DFT results

| formula | space group | case | experiment | theory | remark | calculated minimum direct energy gap [eV] |
|---|---|---|---|---|---|---|
| Pb4GeS2Se3 | R-3m | (11-20) biaxial strain, ε_∥ = -1.5%, ε_⊥ = 0 | - | r2SCAN+rVV10 | - | 0.368 |
| Rb4KNaAs2 | P-6m2 | - | - | HSE06 | - | 0.577 |
| C12H8AgN5O3 | C2 | - | - | HISS+SOC | - | 4.029 |
| Ga4Al3As7 | R3 | - | - | B3LYP | doubtful: the result may owe much to the strain of another method's geometry | 2.262 |
| HgN3 | P21/c | under 1.5 GPa | - | optB88-vdW | - | 2.616 |
| BaS | P63/mmc | - | BaS (phase not stated): smallest direct gap 3.94 eV (2 K, at X) | OFR2 | - | 2.253 |
| Cs2NaIrO6 | Fm-3m | - | - | SOGGA11-X | - | 3.208 |
| LuAsO4 | P21/c | - | - | HSE06 | - | 4.185 |
| 8H-ZnS | - | initial space group P63mc | band gap 3.83 eV (8H) | CAM-B3LYP | - | 6.053 |
| C40H60N2O6 | P-1 | under 4 GPa | C40H60N2O6 (P-1): optical gap 1.91 eV (film, optical absorption) | optB86b-vdW | - | 1.125 |
| CsRbMgH4 | Cmcm | - | - | r2SCAN0 | - | 5.354 |
| CN6O | Pnma | - | - | rev-vdW-DF2 | - | 3.516 |
| Si2H4O2SSe | Pc | at 1 GPa | - | rVV10 | - | 2.990 |
| Li2AgAsI6 | R-3 | - | - | TASK | - | 2.675 |
| AlSeCl | Pmmn | under 2 GPa | - | vdW-DF-cx | - | 1.476 |
| SrSn3Ti4O12 | Amm2 | - | - | HSE06 | - | 2.379 |